DFT results

Q: What does r²SCAN give for Pt7Cu intermetallic in Fm-3m (+3% biaxial strain in the (001) plane)?
A: The computed bandgap is 0.00 eV.

Q: What does GGA-PBEsol give for the yttrium indium aluminum nitride YIn3AlN5 in Imm2 (on the lattice of ScIn3AlN5)?
A: The transverse sound velocity vt of the polycrystalline aggregate is 2.525 km s⁻¹ and the Debye temperature (elastic) is 351.8 K.

Task: estimate the EAM (force field) result for CoPt4Ni2Cu in P4mm.
Answer: bulk elastic modulus 214 GPa

Task: estimate the HSE12s result for K2SiS3 in C2/m.
Answer: computed lowest direct band-gap energy E_dir 3.909 eV

Q: What does r²SCAN give for BaAgPS4 in I-4 (remark: doubtful: it relaxed to a cell whose proportions differ from the given one's by over 8%)?
A: The V/N is 29.0 Å³ per atom.

Task: estimate the HSE result for the strontium lead molybdenum oxide SrPbMo2O8 in I-4 (+0.8% uniaxial strain along [001]).
Answer: V/N 15.0 Å³ per atom

Task: estimate the LAK result for HgAt in Fm-3m.
Answer: computed bandgap 0.00 eV

Q: What does PET-OMat-S (machine-learned potential) give for ordered Sn0.3Ge0.7 in I-4m2?
A: The bulk elastic modulus is 48 GPa.

Task: estimate the GGA-PBEsol result for Co3Ni3Sn2 intermetallic in R3m.
Answer: spin polarization near EF -62.93 % and largest atomic spin magnetic moment 1.516 μ_B

Task: estimate the r2SCAN+D3(BJ)-ATM result for the lutetium tin selenide Lu2SnSe in R-3m.
Answer: DOS within ~0.2 eV of EF 0.262 states/eV per atom and Fermi velocity averaged over the Fermi surface 5.465 10⁵ m/s

Task: estimate the GGA-PBEsol result for MnO (manganese(II) oxide) in R-3m.
Answer: V/N 10.4 Å³ per atom
Experiment gives MnO (Fm-3m) a volume of 10.99 Å³/atom (diffraction).

Task: estimate the LDA result for Sc4Au3Zn intermetallic in P4/mmm.
Answer: computed bandgap 0.00 eV

Q: What does r²SCAN give for Sr2HgAsSb in Cmc21 (+1% biaxial strain in the (001) plane, other dimensions held)?
A: The E_strain is 1.846 meV atom⁻¹ and the average in-plane stress (tensile positive) is 0.995 GPa.

Task: estimate the r²SCAN result for BaPb2Te3 in P-3m1 (+1% biaxial strain in the (0001) plane).
Answer: computed bandgap 1.57 eV

Task: estimate the HSE result for Ta4V2Ge5 in Ibam.
Answer: formation energy from the elements -0.43 eV atom⁻¹

Q: What does HSE give for the strontium mercury arsenide SrHgAs in P-6m2 (on the lattice of SrAuAs)?
A: The DOS within ~0.2 eV of EF is 0.464 states/eV per atom, the Fermi velocity averaged over the Fermi surface is 6.294 10⁵ m/s, the second-order elastic constant C11 is 74.85 GPa, the second-order elastic constant C12 is 108.5 GPa, the second-order elastic constant C13 is 37.57 GPa and the second-order elastic constant C33 is 75.89 GPa.